DFT results

According to r2SCAN, of the electrons alone, at long wavelengths, K2NiSe2 [Immm] has a birefringence of 0.980 and a refractive index of 2.393. At the r²SCAN level, cubic scandium iridium carbide (ScIrC) [P213] shows a volume of 13.6 Å³/atom. According to r²SCAN, Heusler SnFeRu2 has a volume of 14.8 Å³/atom. Experiment gives it a volume of 14.91 Å³/atom (diffraction). According to r2SCAN+rVV10, monoclinic sodium phosphorodithioate [Cm] has a volume of 17.9 Å³/atom. When Na3PO2S2 (Pbca) is measured, the volume is 18.17 Å³/atom (diffraction).